{"compound": "HgBeO2", "space_group": "I-42d", "method": "r2SCAN shifted to the HSE06 gap", "n_o(589 nm)": 2.74, "refractive index for 589 nm light polarised parallel to the c-axis": 2.36}
{"compound": "novgorodovaite (Ca2(C2O4)Cl2·2H2O)", "method": "r2SCAN shifted to the HSE06 gap", "n(589 nm, E ⊥ ab)": 1.61, "b-axis refractive index at 589 nm": 1.67, "a-axis refractive index at 589 nm": 1.78, "observed": "refractive index = 1.565 (at 589 nm, least principal value, optical mineralogy)"}
{"compound": "monoclinic BaAgInP2", "space_group": "C2/m, No. 12", "method": "r2SCAN+rVV10 shifted to the HSE06 gap", "b-axis refractive index at 589 nm": 3.67, "refractive index for 589 nm light polarised at an angle of 22° to the a-axis": 3.75, "refractive index (589 nm, 13° from c)": 3.87}
{"compound": "orthorhombic Cu(IO3)(OH)", "space_group": "Pnma, No. 62", "method": "r2SCAN+rVV10 shifted to the HSE06 gap", "a-axis refractive index at 589 nm": 2.14, "b-axis refractive index at 589 nm": 2.12, "refractive index for 589 nm light polarised parallel to the c-axis": 1.85, "observed": "refractive index = 2.07 (salesite, at 589 nm, single value)"}
{"compound": "MgMnO2", "space_group": "P21/m", "method": "r2SCAN+U shifted to the HSE06 gap", "refractive index for 589 nm light polarised at an angle of 44° to the a-axis": 1.91, "b-axis refractive index at 589 nm": 1.93, "refractive index (589 nm, 24° from c)": 1.94}
{"compound": "monoclinic Ag3(AsO4)2", "space_group": "P21/c, No. 14", "method": "r2SCAN shifted to the HSE06 gap", "refractive index (589 nm, 22° from c)": 4.07, "refractive index for 589 nm light polarised at an angle of 45° to the a-axis": 3.54, "b-axis refractive index at 589 nm": 3.48}
{"compound": "triclinic Se2S", "space_group": "P1, No. 1", "method": "r2SCAN+rVV10 shifted to the HSE06 gap", "refractive index (589 nm, 40° from c)": 2.45, "principal refractive index at 589 nm approximately along b*": 2.75, "refractive index for 589 nm light polarised at an angle of 41° to the a-axis": 3.44}
{"compound": "monoclinic Gd2WO6", "space_group": "P2/c, No. 13", "method": "r2SCAN shifted to the HSE06 gap", "b-axis refractive index at 589 nm": 2.15, "refractive index for 589 nm light polarised at an angle of 45° to the a-axis": 2.15, "refractive index (589 nm, 31° from c)": 2.24}
{"compound": "monoclinic Li2PaS3", "space_group": "C2/m, No. 12", "method": "r2SCAN shifted to the HSE06 gap", "refractive index (589 nm, 39° from c)": 2.33, "b-axis refractive index at 589 nm": 2.52, "refractive index for 589 nm light polarised at an angle of 19° to the a-axis": 2.57}
{"compound": "Cs2KUS4", "space_group": "P2/m", "method": "r2SCAN+rVV10 shifted to the HSE06 gap", "refractive index for 589 nm light polarised at an angle of 49° to the a-axis": 2.09, "b-axis refractive index at 589 nm": 2.28, "refractive index (589 nm, 32° from c)": 2.37}
{"compound": "orthorhombic CaMg14CrO16", "space_group": "Pmmm, No. 47", "method": "r2SCAN+U shifted to the HSE06 gap", "a-axis refractive index at 589 nm": 1.85, "b-axis refractive index at 589 nm": 1.72, "refractive index for 589 nm light polarised parallel to the c-axis": 1.72}
{"compound": "Sr4NiTaO8", "space_group": "Cmmm", "method": "r2SCAN+U shifted to the HSE06 gap", "a-axis refractive index at 589 nm": 2.31, "b-axis refractive index at 589 nm": 2.28, "refractive index for 589 nm light polarised parallel to the c-axis": 2.31}